Calculated properties

YTaO4 (yttrium tantalum oxide) [I-4m2, No. 119], neutral O vacancy defect (next to 2 Ta), 30-site supercell by revTPSS (remark: doubtful) => net spin moment of the cell 0.111 μB, largest spin moment on one atom 0.014 μB
WMo3N4 (tungsten molybdenum nitride) [P-3m1, No. 164], Nb replacing Mo (site 2 of 2), 1/12 substitution by rev-vdW-DF2 => density of states within about 0.4 eV of the Fermi level 0.375 states/eV per atom
Cs2GeCl6, thin (111)-oriented layer, ~11 Å thick by PBEsol => ionization energy 6.50 eV
Hf3Zr2S10 (hafnium zirconium sulfide) [C2/m, No. 12], two-dimensional crystal, 1 layer thick by MACE-MPA-0+D3(BJ) (machine-learned potential) => formation energy -1.58 eV/atom
ZrWTe8 (zirconium tungsten telluride) [P422, No. 89], (100) face, film 13.2 angstroms in thickness by PBE => mean distance to the nearest neighbour 2.868 Å, distance between the film's outermost nuclei 10.72 Å, shortest distance between two atoms 2.831 Å
D022 NbAl3 (100) [I4/mmm, No. 139], film 7.7 angstroms in thickness by PBE (remark: doubtful: it includes the strain energy of another functional's geometry) => surface energy 2.01 J/m2
Sr2CaMgF8 (strontium calcium magnesium fluoride) [I4/mmm, No. 139] by PBE+D3(BJ) => volume 14.4 Å³/atom
Pd [Fm-3m] by PBE => bulk modulus 169 GPa; vs measured: bulk modulus = 195 GPa
MgRh6As4 (magnesium rhodium arsenide) [P-6m2, No. 187], Ni replacing Rh (4-fold site), 1/18 substitution by PBE (remark: doubtful: it includes the strain energy of another functional's geometry) => substitution energy 0.39 eV
InAl3O6 (indium aluminum oxide) [R-3, No. 148], neutral antisite In on the Al sublattice (site 2 of 2), 30-atom supercell, elemental reference states by PET-OMat-S (machine-learned potential) => formation energy 4.91 eV
Nb-Sn compound NbSn2 [Fddd, No. 70] by PBEsol => lattice constant a 5.626 Å, lattice constant b 9.812 Å, lattice constant c 19.06 Å, density 8.342 g/cm³, mean distance to the nearest neighbour 2.870 Å, shortest distance between two atoms 2.828 Å; vs measured: a = 5.648, b = 9.86, c = 19.127 Å (diffraction, on the paper's own axes), density = 8.08 g/cm³
InGa4N5 (indium gallium nitride) [I-4, No. 82], P replacing N (next to 4 Ga), 1/15 substitution by r2SCAN => lattice constant a 7.365 Å, lattice constant c 4.677 Å, mean distance from the doped site to its 4 nearest neighbours 2.242 Å, change in volume per atom 4.147 %
stishovite (SiO2), (110) face, film 14.8 angstroms in thickness by PBE+D3(BJ) (remark: doubtful: it includes the strain energy of another functional's geometry) => surface energy 1.57 J/m2; vs measured: SiO2 (phase not stated): mean surface energy = 0.307 J/m² (silica)
KNaPdH4 (potassium sodium palladium hydride) [I-4m2, No. 119] by PBE (remark: doubtful) => hole mass (harmonic mean over directions) 2.934 m_e
MgScAlO4 [R3m] by r2SCAN => theoretical widest gap near the Fermi level 4.913 eV, theoretical gap between filled and empty levels 4.913 eV
BN [P-6m2] by PBEsol => theoretical band gap 4.24 eV; vs measured: optical gap = 6.04 eV (deep-UV cryogenic micro-photoluminescence of the exciton)